PbLu6Bi9Te24 in R3m, no. 160 by r²SCAN+rVV10 => compression modulus 31 GPa
BaSc8Sn2Te8 in Pmma, no. 51 by r2SCAN meta-GGA => rigidity modulus 27 GPa, Young's modulus E 68 GPa
Ca2CdO3 in Fddd by r2SCAN meta-GGA => ΔHf -2.58 eV atom⁻¹
Rb2MgZn2Si2H10 in P-1 by a fit to the RPA's screening (on r²SCAN's bands) => inverse screening length 1.14 Å⁻¹
V3F14 in I4/m, no. 87 by HSE06 hybrid DFT => computed lowest direct bandgap 3.60 eV
FeNi8Ga3 in P4/mmm, no. 123 by r2SCAN meta-GGA => magnetic moment per atom 0.42 μB/atom
zinc fluoride (ZnF2) in Fm-3m, no. 225 by r2SCAN meta-GGA => volume 10.3 Å^3/atom [measured: ZnF2 (P42/mnm): volume = 11.56 Å³/atom (diffraction)]
GaV4Te4Se4 in F-43m, no. 216 by r²SCAN+rVV10 => magnetic moment per atom 0.38 μB/atom
V2TeO7 in P212121, no. 19, (110) facet by r2SCAN meta-GGA (remark: perhaps lowered by a distortion) => E_surf 0.35 J m-2
Zn3In2O6 in P21/m, no. 11 by r2SCAN meta-GGA => ΔHf -1.69 eV atom⁻¹
CsC8 in P6222 by r²SCAN+rVV10 => rigidity modulus 72 GPa, Young's modulus E 177 GPa
Pd7Bi8 in P-3m1, no. 164 by r²SCAN+rVV10 => volume 23.2 Å^3/atom
Sr3Cl2F4 in P4/nmm, no. 129, (001) facet by r²SCAN+rVV10 => E_surf 0.33 J m-2
Ni2PtIrO8 in Cmmm, no. 65 by r²SCAN+U (remark: the magnetic order is undecided) => magnetic moment per atom 0.33 μB/atom
CaHfO3 in R-3, (0001) surface by the study of adsorption in HSE06+D4 (starting from r²SCAN's structures) => F adsorption energy (HSE06+D4) 1.69 eV
Sc7HfAg4Ga4 in P-43m, (111) surface by r2SCAN meta-GGA => E_surf 1.44 J m-2
Mg47Zn6RuN36 in P-6, no. 174 by r2SCAN meta-GGA => volume 12.4 Å^3/atom
MnFeCo2 in P4/mmm, no. 123 by r2SCAN meta-GGA => rigidity modulus 118 GPa, Young's modulus E 293 GPa
LiGdMgN2 in P3m1, no. 156 by HSE06 hybrid DFT => computed band gap 2.62 eV
nitric acid monohydrate ((H3O)NO3) in R3, no. 146 by r²SCAN+rVV10 => EST (hole) 1.73 eV, self-trapped hole (STH) level above Ev 3.72 eV
RbCdAs in P63/mmc, no. 194 by a fit to the RPA's screening (on r²SCAN's bands) => inverse screening length 1.08 Å⁻¹
LiSr6La2V3O16 in Cm, no. 8 by r²SCAN+U => density 5.46 g/cm^3, energy relative to competing phases 17 meV atom⁻¹
lithium metavanadate (LiVO3) in R-3, no. 148 by r²SCAN+U => compression modulus 101 GPa
ordered MgTe0.25Se0.5S0.25 in Pmm2, no. 25 by DD-r²SCANH with spin-orbit coupling => DD-r2SCANH minimum direct gap minus fundamental gap 0.00 eV
Zr13Ta3N16 in Pm-3m, no. 221 by r2SCAN meta-GGA => ΔHf -1.75 eV atom⁻¹
ordered Hg0.5Cd0.25Zn0.25S in Cm, no. 8 by r2SCAN meta-GGA => magnetic moment per atom 0.00 μB/atom
NiTi11O24 in C222, no. 21 by r²SCAN+U => rigidity modulus 66 GPa, Young's modulus E 177 GPa
zinc tetrafluoroberyllate (ZnBeF4) in I41/amd, no. 141 by r2SCAN meta-GGA => magnetic moment per atom 0.00 μB/atom
CaNi3B2 in P6/mmm, no. 191 by r2SCAN meta-GGA => ΔHf -0.35 eV atom⁻¹
W3SeS5 in Cmc21, no. 36 by HSE06+D3 => ΔHf -0.86 eV atom⁻¹
K2MgSbI in P4/nmm, no. 129 by r2SCAN meta-GGA => density 3.15 g/cm^3, energy relative to competing phases 22 meV atom⁻¹, cohesive energy of the solid 2.55 eV atom⁻¹
Ni7Ti9O24 in R3, no. 146 by r2SCAN meta-GGA => density 5.00 g/cm^3, energy relative to competing phases 69 meV atom⁻¹, cohesive energy of the solid 6.11 eV atom⁻¹, density of states at the Fermi energy 0.31 per eV per atom